Simulation summary

Cl₈Cs₂Hg₂Pd (space group C2/m) was studied in r2SCAN+rVV10, where its mean atomic volume equals 28.8 Å³/atom.

Within r2SCAN + SOC, C₃H₁₂B₅NO₁₀ (space group P-1) is found to have a spin-orbit-induced spin splitting in the valence band of 0.00 meV, a valence-band spin-splitting coefficient α of 0.00 eV Å, a conduction-band spin splitting Δ_c of 0.00 meV and a conduction band spin splitting parameter α_c of 0.00 eV Å.

Within r2SCAN, Ca₂FeGe₄Ni₃ (space group P-4m2) is found to have an electric field gradient (EFG) V_zz at calcium nuclei of 0.93 ×10²¹ V/m², a Ca-site field-gradient asymmetry parameter of 0.06, a Ca quadrupolar coupling constant C_Q (absolute value) of 0.921 MHz, a highest zero-field quadrupole resonance frequency of the Ca nuclei of 0.197 MHz, an electric field gradient (EFG) V_zz at iron nuclei of 0.37 ×10²¹ V/m² and a Fe-site field-gradient asymmetry parameter of 0.43.

Within r2SCAN, CrMn₂ (space group P-3m1) is found to have an unscreened Drude plasma frequency ħω_p of 4.08 eV, a smallest eigenvalue of the unscreened plasma frequency tensor of 3.83 eV, a ħω of the lowest plasmon of 14.52 eV, an α_s (opaque sample) of 45 %, a visible light transmittance of a 10 nm film of 52 % and a hyperbolic spectral bandwidth Δ(ħω) of 0.00 eV.

Ba6As3Br2Cl (space group P-3m1) was studied in HSE06, where its computed minimum direct band gap equals 1.76 eV and its computed SOC-corrected band gap equals 1.73 eV.

Ba₃Pd₂Zn₉ (space group Immm) was studied in r2SCAN, where its interband ε_2 at 0.5 eV equals 82, its interband ε_2 at 0.75 eV equals 51, its interband ε_2 at 1 eV equals 34, its interband ε_2 at 1.25 eV equals 27, its interband ε_2 at 1.5 eV equals 22 and its interband ε_2 at 2 eV equals 15.

tetragonal rutile O₂Sn was studied in r2SCAN, where its second-order elastic constant C11 equals 254 GPa, its second-order elastic constant C12 equals 174 GPa, its second-order elastic constant C13 equals 152 GPa, its second-order elastic constant C33 equals 438 GPa, its second-order elastic constant C44 equals 99.6 GPa and its second-order elastic constant C66 equals 205 GPa. In the lab, O2Sn (P42/mnm) shows a C11 of 261.7 GPa (single crystal), a C12 of 177.2 GPa (single crystal), a C13 of 156 GPa (single crystal, ultrasonic pulse superposition), a C33 of 449.6 GPa (cassiterite (rutile structure), 298 K), a C44 of 103.1 GPa (single crystal, 300 K) and a C66 of 207.4 GPa (single crystal).

Be₁₃Zr (space group Fm-3c) was studied in r2SCAN, where its second-order elastic constant C11 equals 338 GPa, its second-order elastic constant C12 equals 21.7 GPa and its second-order elastic constant C44 equals 130 GPa.

CsHf2(PO4)3 (space group R-3c) was studied in r2SCAN, where its average QTAIM atomic volume of Cs equals 33.8 Å³, its average QTAIM atomic volume of Hf equals 10.0 Å³, its average QTAIM atomic volume of P equals 2.7 Å³ and its average QTAIM atomic volume of O equals 16.5 Å³.

GaRuF6 (space group R-3) was studied in HSE06, where its size of the largest magnetic moment inside any ruthenium atomic sphere equals 0.67 μB.

C₆H₆N₂O₈U (space group Pc) was studied in r2SCAN+rVV10, where its modulus of rigidity equals 13.8 GPa, its E-modulus equals 35.0 GPa, its Poisson's coefficient ν equals 0.27, its ρ equals 3.31 g/cm³, its modulus of hydrostatic compression equals 21.9 GPa and its A^U equals 2.0.

F₂IO₂Tl (space group Pca2₁) was studied in r2SCAN, where its nearest-neighbour bond length d(I–O) equals 1.79 Å, its nearest-neighbour bond length d(I–F) equals 2.01 Å and its nearest-neighbour bond length d(Tl–F) equals 2.77 Å.